Computed values

## SrSnO₃ (space group R3̄c), Si_Sn defect, site fraction 1/8
GW (G0W0@r2SCAN) results
theoretical width of the largest electronic gap close to EF: 3.809 eV
theoretical E_LUMO − E_HOMO: 3.809 eV
experimental value: undoped SrSnO3 (Pnma): optical gap 4.1 eV (roughly, an indirect gap, at an unstated temperature)

## In₄Ga₃As₆Sb (space group R3m), V_In⁰ defect (site 4 of 4), 42-atom supercell, referenced to the pure elements
HSE06 results
remark: doubtful: it includes the strain energy of another functional's geometry
ΔEf: 3.9 eV

## Hf2ZrTi3N6 (space group Cm), Bi substituting for Ti (site 3 of 3), 11.1% Bi
optPBE-vdW results
DOS near EF (about ±0.4 eV): 0.367 states/eV per atom

## Au₃In (space group Pm3̄m), Auᵢ⁰ defect, supercell of 32 atoms, under gold-rich conditions
PBEsol results
remark: doubtful
ΔEf: 1.8 eV

## MnS5F (space group P1)
r2SCAN+rVV10 results
remark: doubtful: this method may have relaxed the cell to another structure than the given one
mean atomic volume: 20 Å³/atom

## RhPt₂Zn (space group I4/mmm), (100)-oriented surface, 7.7 Å slab
HSEsol results
theoretical VBM–CBM gap: 0.0 eV

## IrNiSe₄ (space group C2/m), Te_Se defect (next to 2 Ir and 1 Ni), site fraction 1/24
PET-OMat-S (machine-learned potential) results
remark: doubtful: it includes the strain energy of another functional's geometry
substitution energy E_sub: 0.1 eV

## SrCaSn2O6 (space group Pmn21), Cl substituting for O (site 4 of 4), 1 in 24
PBEsol results
substitution energy E_sub: 3.6 eV